HSEsol gives a (100) slab of GaIn₂As₂Sb (I4̄m2) (8.6 Å thick) a theoretical minimum direct band gap of 1.087 eV.
DFT-HSE06 gives a (100) slab of GaIn₂AsSb₂ (I4̄m2) (4.4 Å thick) a theoretical minimum direct band gap of 1.434 eV.
optB86b-vdW gives an isolated sheet of Sn₃Se₃S (P2₁/m) (1 ML) a theoretical minimum direct band gap of 0.725 eV.
DFT-PBEsol predicts that a (110) film of Rb2TeO2F4 (about 10 Å thick ({10-10} on the underlying hexagonal axes)) has a theoretical minimum direct band gap of 3.151 eV.
DFT-HSE06 predicts that ordered Cd₀.₇₅Hg₀.₂₅Se (Pmn2₁) has a theoretical minimum direct band gap of 1.094 eV.
DFT (LDA) gives a (100) slab of AlBN₂ (P4̄m2) (12.6 Å thick) a theoretical minimum direct band gap of 2.368 eV.
DFT-HSE06 gives ilmenite SnZnO₃ a theoretical minimum direct band gap of 3.495 eV. When SnZnO3 (R-3) is measured, the optical gap is 3.7 eV (at an unstated temperature, by optical absorption).
HISS predicts that a (110) slab of Bi₂MgSr₂ (Cmc2₁) (18.8 Å thick) has a theoretical minimum direct band gap of 1.005 eV.
HISS gives a (112̄0) slab of ordered Cd₀.₇₅Zn₀.₂₅S₀.₇₅Te₀.₂₅ (P3m1) (8.3 Å thick) a theoretical minimum direct band gap of 2.723 eV.
HSE03 predicts that the (110) surface of SrYAgSSe2 (Cmcm) (11.8 Å film) has a theoretical minimum direct band gap of 2.503 eV.
DFT-HSE06 gives a (010) slab of K₂Se₅ (C2/m) (12.4 Å thick) a theoretical minimum direct band gap of 1.586 eV.
DFT-HSE06 predicts that the (110) surface of Ga2SnTe (I-42d) (10.9 Å film) has a theoretical minimum direct band gap of 1.023 eV.
DFT-r2SCAN predicts that a (100) slab of Ag₂TeI₄ (I4/m) (12.0 Å thick) has a theoretical minimum direct band gap of 1.195 eV.
HSE06+D3(BJ) predicts that HfTi2Se6 (P-31m) (remark: doubtful) has a theoretical minimum direct band gap of 0.957 eV.
DFT-HSE06 gives a film with its surfaces parallel to the (112̄0) planes of ScKSe₂ (around 14 Å in thickness, indices relative to the ordered structure's axes) a theoretical minimum direct band gap of 2.411 eV.
DFT-HSE06 gives a (010) slab of HfIn₂SiO₇ (Cm) (13.2 Å thick) a theoretical minimum direct band gap of 4.290 eV.
DFT-HSE06 predicts that the (010) surface of Rb5Cl4I (C2/m) (9.4 Å film) has a theoretical minimum direct band gap of 4.647 eV.
SCAN+rVV10 predicts that Rh₂O₃(II) has a theoretical minimum direct band gap of 1.304 eV. Experimentally, Rh2O3 (III, Pbca) has a band gap of 1.2 eV.
DFT (LDA) gives a (100) slab of Al₂BP₃ (Imm2) (9.0 Å thick) a theoretical minimum direct band gap of 1.086 eV.
DFT (LDA) gives a (112̄0) slab of corundum-type In₂O₃ (R3̄c) (11.0 Å thick) a theoretical minimum direct band gap of 0.639 eV. In the lab, bulk In2O3 (bixbyite, Ia-3) shows a band gap of 2.9 eV (direct).
MS2 predicts that a (100) slab of Sc₄YN₅ (I4/m) (14.4 Å thick) has a theoretical minimum direct band gap of 0.927 eV.
DFT-HSE06 predicts that a (010) slab of IrTiGe (Pnma) (7.9 Å thick) has a theoretical minimum direct band gap of 0.386 eV.
HSE12s gives a (112̄0) slab of GaCdSbTe (R3m) (6.6 Å thick) a theoretical minimum direct band gap of 1.300 eV.
DFT-PBEsol predicts that a (112̄0) slab of Ga₄HgSb₄Te (R3m) (6.5 Å thick) has a theoretical minimum direct band gap of 0.498 eV.